Computed values

Compound	Space group	System	Theory	Volume [Å³/atom]	expt.
LaLuN<sub>2</sub> (lanthanum lutetium nitride)	R-3m, rhombohedral	-	HSEsol	15.5	-
LiClO<sub>3</sub>	P1, triclinic	-	r2SCAN	12.8	-
ZnB2C8N8	P-3m1	-	r2SCAN+rVV10	14.9	-
Ba2HgAs2	I4/mmm	-	r2SCAN+rVV10	37.1	-
KCaMoF<sub>5</sub> (potassium calcium molybdenum fluoride)	Pmmm, orthorhombic	-	r2SCAN+U	20.2	-
NaBaScBr<sub>6</sub> (sodium barium scandium bromide)	P-31c, trigonal	-	PBE	35.7	-
Fe<sub>2</sub>Si (iron silicide)	Cmcm, orthorhombic	-	r2SCAN	11.5	-
ThAsN	I4/mmm	no spin	r2SCAN+rVV10	20.9	-
ThNiGe	P63mc	-	PBE	20.2	-
AgMnF4	P-1	-	r2SCAN+rVV10	12.4	-
Ba(OH)2·H2O	Pm	-	r2SCAN+rVV10	10.3	-
Sr<sub>2</sub>AsF	Pmmn, orthorhombic	-	r2SCAN	26.8	-
ordered BeI<sub>1.5</sub>Br<sub>0.5</sub>	P2<sub>1</sub>, monoclinic	-	r2SCAN+rVV10	30.4	-
alpha-VO(SO4)	P4/n	-	r2SCAN+U+rVV10	11.0	volume 11.48 Å³/atom (diffraction)
Li<sub>3</sub>Nb<sub>4</sub>O<sub>8</sub> (lithium niobium oxide)	P2/m, monoclinic	-	r2SCAN	10.3	-
K<sub>4</sub>CrMoO<sub>8</sub> (potassium chromium molybdenum oxide)	P2<sub>1</sub>/m, monoclinic	-	r2SCAN	17.5	-
Ag<sub>3</sub>Cd<sub>2</sub>Fe<sub>3</sub>S<sub>8</sub> (silver cadmium iron sulfide)	Cc, monoclinic	-	r2SCAN+rVV10	21.7	-
intermetallic La<sub>2</sub>Ni<sub>3</sub>Rh	R-3m, rhombohedral	-	r2SCAN	16.8	-
GaSi<sub>6</sub>P	I-4, tetragonal	-	r2SCAN+rVV10	20.0	-
B2 CoGa	Pm-3m	-	PBE	12.0	volume 11.98 Å³/atom (diffraction)
BaCoO<sub>2</sub> (barium cobalt oxide)	C2/c, monoclinic	-	r2SCAN	16.4	BaCoO2 (P3121): volume 16.62 Å³/atom (diffraction)
ReOsSi<sub>4</sub> (rhenium osmium silicide)	Cm, monoclinic	-	r2SCAN	14.4	-
Ca<sub>2</sub>HfSnO<sub>6</sub> (calcium hafnium tin oxide)	P2<sub>1</sub>/m, monoclinic	-	PBE	12.9	-
CoTi<sub>2</sub>S<sub>4</sub> (cobalt titanium sulfide)	Fd-3m, cubic	-	PBEsol	16.6	-
K<sub>4</sub>CuO<sub>4</sub> (potassium copper oxide)	I-4, tetragonal	-	r2SCAN	19.7	-
LaCu3Si2	P6/mmm	-	PBE	16.3	-
PbCuF8	P-1	-	PBE	16.5	-
Ba2RuO3(BO3)	P4bm	-	r2SCAN	13.3	-
LiLa<sub>2</sub>BiO<sub>6</sub> (lithium lanthanum bismuth oxide)	P2<sub>1</sub>/c, monoclinic	-	r2SCAN	13.7	-
AgNiF4	P2/m	-	r2SCAN+U	13.2	-
MgFeO2(OH)	P3m1	-	r2SCAN+rVV10	10.5	-
VOF	Pmn2<sub>1</sub>, orthorhombic	-	r2SCAN	10.9	-